| crystal | symmetry | system | measured | method | result |
|---|---|---|---|---|---|
| orthorhombic cesium tin bromide | - | - | - | r²SCAN+rVV10 | theoretical band gap 0.88 eV |
| FeCo2Ba3O8 | P3m1 | - | - | r²SCAN+U | volume 14.9 Å³/atom |
| Li7Fe9O16 | P222 | - | - | r²SCAN+U | formation energy -1.87 eV/atom |
| Zn2CuPd | Fm-3m | - | - | DFT-r2SCAN | magnetic moment 0.00 μB/atom |
| SnRhLu | P-62m | - | - | DFT-PBE | density 10.73 g/cm³; energy above competing phases -93 meV/atom; cohesive energy 5.21 eV/atom; states at Fermi level 0.61 per eV per atom |
| Mn2BrCl3 | P21 | - | - | r²SCAN+U | largest altermagnetic splitting 0.29 eV; mean altermagnetic splitting 0.066 eV; lead of the best altermagnetic order over the best other 12.4 meV per magnetic atom |
| Al12Mg12Na5 | I-43m | - | - | DFT-PBEsol | magnetic moment 0.00 μB/atom |
| CaB2O4 (calcium metaborate) | C2 | - | CaB2O4 (Pbcn): formation enthalpy -2031 kJ/mol (298 K) | DFT-r2SCAN | formation energy -2.90 eV/atom |
| Y2CaTe4 | R-3m | - | - | r²SCAN+rVV10 | volume 34.2 Å³/atom |
| Co6HfLuB4 | P6/mmm | - | - | DFT-r2SCAN | volume 10.2 Å³/atom |
| InCuNa2Br6 | R3 | - | - | r²SCAN+rVV10 | magnetic moment 0.00 μB/atom |
| AcPbTlSe6 | I4cm | - | - | DFT-r2SCAN | density 6.92 g/cm³; cohesive energy 3.49 eV/atom |
| KSrBi | P4/nmm | - | - | DFT-r2SCAN | magnetic moment 0.00 μB/atom |
| Mn2SiO4 (manganese orthosilicate) | Pmn21 | - | Mn2SiO4 (Pnma): volume 11.62 Å³/atom (diffraction) | DFT-r2SCAN | volume 13.7 Å³/atom |
| VP2O7 | C2/c | - | - | constrained RPA (on PBEsol's bands without spin) | ratio of the cost of moving an electron between two ions to its orbitals' spread by hopping 18.50; ratio U/W of the frontier d bands by constrained RPA 20.94; repulsion U in the frontier d bands by constrained RPA 4.9 eV |
| Ga4Fe2Li | I4/mmm | - | - | DFT-PBE | density 6.60 g/cm³; energy above competing phases 43 meV/atom; cohesive energy 3.33 eV/atom; states at Fermi level 0.63 per eV per atom |
| Al2Hg5Br8 | P-1 | - | - | r²SCAN+D4 | formation energy -0.82 eV/atom |
| PtCs4Ge4 | I-4 | - | - | DFT-PBE | volume 43.9 Å³/atom |
| Sr3Ge2O7 | I4/mmm | spin-paired calculation | - | DFT-r2SCAN | density 5.93 g/cm³; cohesive energy 5.33 eV/atom |
| TlCsF3 | C2/m | - | - | r²SCAN+rVV10 | formation energy -2.48 eV/atom |
| CsPaF6 | R-3 | - | - | DFT-HSE06 | theoretical least direct gap 6.75 eV |
| BeCo2Ge2 | Pnma | - | - | DFT-r2SCAN | bulk modulus 178 GPa |
| Ni2MgO4 | Imma | - | - | DFT-r2SCAN | largest atomic moment 1.57 μB; magnetisation 0.00 T; lead of parallel spins over the best other order -183 meV per magnetic atom |
| WCrCl6 | P-31m | - | - | r²SCAN+U+rVV10 | volume 24.4 Å³/atom |
| PbNaAs | P63mc | - | - | DFT-r2SCAN | volume 28.7 Å³/atom |
| Rb2MgSnO4 | Pnnm | - | - | r²SCAN+rVV10 | density 5.51 g/cm³; energy above competing phases 65 meV/atom; cohesive energy 4.35 eV/atom |
| WVCrO6 | P-31c | - | - | DFT-PBE | density 6.75 g/cm³; energy above competing phases 74 meV/atom; cohesive energy 6.15 eV/atom; states at Fermi level 0.36 per eV per atom |
| In2FeF4 | I4/mmm | - | - | r²SCAN+U | formation energy -2.04 eV/atom |
| BeNi2Si2 | P-3m1 | - | - | DFT-PBE | magnetic moment 0.00 μB/atom |
| BeCo5Ta2B2 | P4/mbm | - | - | DFT-PBE | density 10.87 g/cm³; energy above competing phases 3 meV/atom; cohesive energy 6.20 eV/atom; states at Fermi level 0.73 per eV per atom |
| Li2Fe3SbO8 | Cm | - | - | DFT-HSE06 | formation energy -1.73 eV/atom |
| Ba2NiTcO6 | Fm-3m | - | - | DFT-r2SCAN | density 6.79 g/cm³; energy above competing phases -17 meV/atom; cohesive energy 5.43 eV/atom; states at Fermi level 0.48 per eV per atom |